Cs (caesium) (No. 229) by r²SCAN -> V/N 123.5 Å³/atom; vs measured: volume = 110.45 Å³/atom (5 K, diffraction)